Q: What does PET-OMat-S (machine-learned potential) give for Cs4GaVAs4 in I222, No. 23 (-3.6% (010) biaxial strain, out-of-plane dimension fixed)?
A: The energy relative to the unstrained cell is 14.34 meV/atom and the mean in-plane stress, positive in tension is -1.877 GPa.

In the lab, In0.5Ga0.25Al0.25P (alloy, F-43m) at ambient pressure shows a band gap of 2.25 eV (disordered alloy, at direct-indirect crossover composition).
Q: What does r2SCANh give for ordered In0.5Ga0.25Al0.25P in R3m, No. 160 (pressurized to 2 GPa)?
A: The calculated band gap is 1.87 eV.

Q: What does r²SCAN give for SiO2 in C2221, No. 20 (-3% equibiaxial strain in (100)) (remark: doubtful)?
A: The hole mass (harmonic mean over directions) is 2.365 m_e.

Experimentally, unstrained Fe0.5Co0.5 (alloy) has an ordered moment of 2.9 μB (for Fe, neutron diffraction).
Q: What does LDA give for CoFe in Cmmm, No. 65 (+2.25% axial strain in the [001] direction)?
A: The density of states within about 0.2 eV of the Fermi level is 0.966 states/eV per atom, the mean Fermi velocity is 3.376 10⁵ m/s, the spin polarisation near the Fermi level is -63.94 %, the largest spin moment on one atom is 2.547 μB, the energy relative to the unstrained cell is 4.677 meV/atom and the uniaxial stress, positive in tension is 6.308 GPa.

As measured, GaP (wurtzite, P63mc) has a band gap of 2.13 eV (nanostructure, 4 K).
Task: estimate the PBE+D2 result for wurtzite GaP in P63mc (+1% biaxial strain in the (0001) plane).
Answer: calculated band gap 1.24 eV

Q: What does GLLB-SC give for ordered GeS0.25Se0.5Te0.25 in Cm, No. 8?
A: The hole mass (harmonic mean over directions) is 0.476 m_e.

Task: estimate the r²SCAN result for ZnReN2 in P63/mmc.
Answer: density of states within about 0.2 eV of the Fermi level 0.259 states/eV per atom

When unstrained TeO2 (paratellurite, P43212) is measured, the density is 6.018 g/cm³ (X-ray). When unstrained TeO2 (paratellurite, tetragonal, P41212) is measured, a = 4.81, c = 7.613 Å.
Q: What does PBEsol give for alpha-TeO2 (+1.5% equibiaxial strain in (100))?
A: The lattice constant c is 7.559 Å, the density is 6.043 g/cm³, the mean distance to the nearest neighbour is 1.915 Å, the shortest distance from O to its first shell of neighbours is 1.915 Å, the longest distance from O to its first shell of neighbours is 2.131 Å and the strain normal to the (100) plane is -1.633 %.

In the lab, YTaO4 (P2/c) shows a volume of 12.25 Å³/atom (diffraction).
Task: estimate the MACE-MPA-0+D3(BJ) (machine-learned potential) result for M'-type YTaO4.
Answer: volume 12.4 Å³/atom

Task: estimate the WC result for MnN in P63mc, No. 186 (+2% equibiaxial strain in (0001)).
Answer: net magnetic moment 0.61 μB/atom

Task: estimate the PBEsol result for PbLaNi2S6 in Fm-3m, No. 225.
Answer: formation energy -0.62 eV/atom

Task: estimate the r²SCAN result for Zr2TiGeO8 in Cm.
Answer: lattice constant a 12.52 Å, lattice constant b 3.852 Å, lattice constant c 6.855 Å, density 4.519 g/cm³, mean distance to the nearest neighbour 1.889 Å and β of the conventional cell 106.6 °

Task: estimate the PW91 result for SnSiO4 in I-4.
Answer: volume 18.5 Å³/atom

Q: What does Tersoff (force field) give for ordered Ge0.25Si0.75 in Pmc21, No. 26 (+2.25% [001]/[100] shear strain)?
A: The energy relative to the unstrained cell is 1.578 meV/atom and the shear stress is 1.084 GPa.

Task: estimate the PBE result for ordered Cd1.5Zn1.5CTe in Cmm2, No. 35.
Answer: longest distance from Te to its first shell of neighbours 2.927 Å

Q: What does SevenNet-l3i5 (machine-learned potential) give for PtPd2NiSi4 in Pm, No. 6 (+0.75% equibiaxial strain in (001))?
A: The energy relative to the unstrained cell is 0.759 meV/atom and the mean in-plane stress, positive in tension is 1.123 GPa.